W2MoO9 in Cmmm (-2.25% biaxial strain in the (001) plane) was studied in PBEsol (remark: doubtful: the gap is so narrow that the bands may be inverted), where its m$_{e}$* equals 0.22 m0.
Within PET-MAD-S 1.6+D3(BJ) (machine-learned potential), In3SbS2Se4 in Cm (+1.5% uniaxial strain along [100]) is found to have a volume per atom of 25.5 Å3/atom.
Within r2SCAN, TiSi in Cmmm, #65 ((001) plane strained biaxially by +4.5%) is found to have a volume per atom of 15.2 Å3/atom.
Within PBE, W$_{2}$Co$_{2}$CuAl$_{3}$ in Pmmm, #47 (at 12 GPa) is found to have a length of lattice vector a of 3.579 Å, a unit-cell edge length b of 3.924 Å, a cell parameter along the c axis of 7.241 Å, a D$_{calc}$ of 10.29 g/cm3, an average nearest-neighbor distance ⟨d$_{NN}$⟩ of 2.528 Å and a shortest W–X distance (X in the first shell) of 2.525 Å.
Cu$_{2}$ZnCl$_{6}$ in C2/m, #12 was studied in PBE+D3(BJ), where its mean bond length between the Cu site and its 6 nearest neighbours equals 2.443 Å.
NiCu$_{3}$As$_{2}$ in P-4m2, #115 (lattice fixed to that of PtCu$_{3}$As$_{2}$) was studied in LDA, where its N(E) within ~0.2 eV of E$_{F}$ equals 0.429 states/eV per atom.
Within LDA, Cu$_{2}$S in Pn-3m, #224 is found to have a volume per atom of 18.7 Å3/atom. As measured, Cu2S (P43212) has a volume of 15.02 Å³/atom (diffraction).
Ba2RuNbO6 in P4/mmm (at 1.5 GPa) was studied in SevenNet-0 (machine-learned potential), where its volume per atom equals 13.8 Å3/atom.
Within optB88-vdW, MgCdHF$_{3}$ in Cmcm, #63 is found to have a m$_{e}$* of 0.99 m0.
Within PBEsol, HfTiGe$_{2}$ in Amm2, #38 ((001) plane strained biaxially by +3%) is found to have a volume per atom of 17.2 Å3/atom.
ZrAuPb$_{2}$ in P4/nmm, #129 was studied in vdW-DF-cx, where its volume per atom equals 23.2 Å3/atom.
BaAl2SnO6 in R32 was studied in r2SCAN, where its ΔH$_{f}$ equals -2.61 eV atom⁻¹.
zinc-blende InAs in F-43m (+3.6% shear strain between [001] and [110]) was studied in revPBE, where its ΔE vs. the undeformed cell equals 3.825 meV atom⁻¹ and its shear stress τ equals 1.143 GPa.
ScB$_{3}$O$_{6}$ in C2, #5 was studied in PBEsol, where its volume per atom equals 11.6 Å3/atom.
CsGeI$_{2}$Br in P4/mmm, #123 was studied in r2SCAN, where its volume per atom equals 39.7 Å3/atom.
Within r2SCAN+D3(BJ), ScHO$_{2}$ in Cmc2$_{1}$, #36 (remark: doubtful) is found to have a m$_{e}$* of 1.72 m0.